At the PBE level, Mg2Zn in R32 shows an electronic DOS in a window of about ±0.2 eV centered on the Fermi energy of 0.322 states/eV per atom and a relative energy E_rel (reference: P-6m2 structure) of -2.52 meV atom⁻¹. According to PBE+D3(BJ), SnZrSSe3 in P3m1 (+2% biaxial strain in the (0001) plane) has an ε⊥ (normal to the (0001) plane) of -1.253 %. In the lab, Ag (Fm-3m) shows a shear modulus of 28 GPa (single crystal), a Young's modulus of 82.7 GPa (293 K, isotropic aggregate), a C11 of 124 GPa (A1, single crystal, 298 K, adiabatic) and a C12 of 92 GPa (cubic, single crystal, 298 K, adiabatic). According to PBEsol, fcc elemental silver has an electronic DOS in a window of about ±0.2 eV centered on the Fermi energy of 0.263 states/eV per atom, a Fermi-surface average of vF of 14.19 10⁵ m/s, a Hill-averaged shear modulus GH of 35.01 GPa, a Hill-averaged Young's modulus of 95.69 GPa, a C11 of 144.3 GPa and a C12 of 107.2 GPa. According to SevenNet-0 (machine-learned potential), CoNi3Cu8 in Pm-3m has an E_f of 0.4 eV/atom. According to PBE, SnNi2Sc2 in P4/mbm (+1.5% uniaxial strain along [001]) has an electronic DOS in a window of about ±0.2 eV centered on the Fermi energy of 0.726 states/eV per atom, a strain energy of 0.965 meV atom⁻¹ and a uniaxial stress (tension positive) of 1.153 GPa. According to GFN1-xTB (tight binding), Si2CGe in P3m1 has a V/N of 17 Å³ per atom. According to PBEsol, BiCaLi in F-43m has an E_f of -0.7 eV/atom. In experiments on unstrained MgCl2 (R-3m), the band gap is 7.5 eV (estimated from Cl K X-ray emission and absorption spectra). According to PBE+D3(BJ), alpha-MgCl2 in R-3m (+2.4% biaxial strain in the (0001) plane) has a computed E_gap of 5.2 eV.